First-principles data

When BiAlO3 [R3m] is calculated with PBE, the theoretical minimum direct band gap is 2.954 eV.
When GaAl2N3 [P3m1] (+1% uniaxial strain along [0001]) is calculated with PBEsol, the theoretical minimum direct band gap is 2.862 eV. In the lab, GaAl2N3 (alloy, P63mc) shows a band gap of 4.87 eV (film, optical transmittance and reflectance).
We ran PBE+D3(BJ) on tetragonal silver monoiodide ((001) plane strained biaxially by +1.5%) and found that its theoretical minimum direct band gap is 1.236 eV. In the lab, unstrained AgI (P63mc) shows a band gap of 2.8 eV.
We ran PBE on Y2Sc3InN6 [Cm] and found that its theoretical minimum direct band gap is 0.636 eV.
We ran HSE06@PBE on Cs3RbLi2In2Cl12 [R3m] and found that its theoretical minimum direct band gap is 4.745 eV.
We ran r²SCAN on Al2CS [R3m] and found that its theoretical minimum direct band gap is 2.155 eV.
We ran RPBE on AlGa5N6 [P31m] and found that its theoretical minimum direct band gap is 2.217 eV.
We ran r²SCAN on lithium bisulfide [Ama2] and found that its theoretical minimum direct band gap is 3.974 eV.
We ran LAK on SnSi3CGe3 [Cm] ((001) plane strained biaxially by -1.5%) and found that its theoretical minimum direct band gap is 0.353 eV.
When silicon(IV) oxide [Pccn] is calculated with HSE06@PBE, the theoretical minimum direct band gap is 7.473 eV. As measured, SiO2 (P42/mnm) has an optical gap of 8.75 eV (single crystal, 290 K, optical absorption threshold).
We ran PBE+D3 on BiSb3SeTe5 [R3m] (under uniaxial strain of -3% in the [1-100] direction) (remark: doubtful: the gap is so narrow that the bands may be crossed or inverted) and found that its theoretical minimum direct band gap is 0.121 eV.
When PbSi5C6 [P3m1] is calculated with LDA, the theoretical minimum direct band gap is 0.882 eV.
When Pb2ZrSnO6 [P4mm] ((100) plane strained biaxially by -1.5%) is calculated with PBE, the theoretical minimum direct band gap is 2.553 eV.
We ran PBE on BaMgTi2O6 [Pmm2] and found that its theoretical minimum direct band gap is 3.001 eV.
When carbon dioxide [P6222] is calculated with HSE06@PBE, the theoretical minimum direct band gap is 8.868 eV.
When Ga2AlBN4 [Pm] is calculated with SCAN, the theoretical minimum direct band gap is 3.042 eV.